First-principles data

crystal	symmetry	case	functional	theoretical band gap [eV]	expt.
Mg6Pd2Al	P-3m1, No. 164	-	TM	0.00	-
Ta4GaSiN2	P-6m2, No. 187	-	HSE12	0.00	-
Sr3GeO	Imma, No. 74	-	revPBE0	1.28	-
Sc2GaAlN4	P4/mmm	at 5 GPa	HLE17	0.90	-
AgGaSe2	P-4m2	-	BEEF-vdW	0.00	AgGaSe2 (I-42d): band gap 1.8 eV (powder, optical band gap)
Ca3Fe2PbO9	P-3m1, No. 164	-	r2SCAN+rVV10	0.00	-
ilmenite-type ZnTiO3	R-3	+0.75% uniaxial strain along [0001]	B3LYP	5.01	unstrained ZnTiO3 (R-3): band gap 3.1 eV
CN	Pnnm	-3% biaxial strain in the (010) plane	HISS	6.63	-
V4C2As3P	Pm, No. 6	-	rVV10	0.00	-
TiHf2V	F-43m	-	AM05	0.00	-
BeAg2I2Br2	Fmm2, No. 42	-	CAM-B3LYP	6.31	-
Ba2PdAuP2	P-6m2, No. 187	under an applied pressure of 2 GPa	MS-PBEl	0.00	-
VW2B2	P4/mbm	-	LDA	0.00	-
CaPdO3	C2/m	-	vdW-DF	1.09	-
K2SrNi2S4	C2/m	-	BEEF-vdW	0.00	-
Ga3Al2P2Bi3	R3m	-	HSE	0.00	-
CoCu2In2	P3m1, No. 156	under an applied pressure of 16 GPa	LDA	0.00	-
Cs4AgI3	Cmmm, No. 65	-	HSE	2.58	-
alpha-AuO2F6	-	under an applied pressure of 4 GPa	r2SCAN+D3(BJ)	0.74	-
Mg3Te2S	Cc, No. 9	-	HSE	3.17	-
KAgO	P4/nmm	-	r2SCAN0	2.17	-
Ga7PAs6	I-4m2, No. 119	constrained to the Ga7PSb6 lattice	HISS	0.26	-
K2CdSnS4	I-4, No. 82	-	HSE	2.90	K2CdSnS4 (monoclinic): band gap 2.2 eV
Fr2BiP2	Fmmm	-	MN12-SX	0.29	-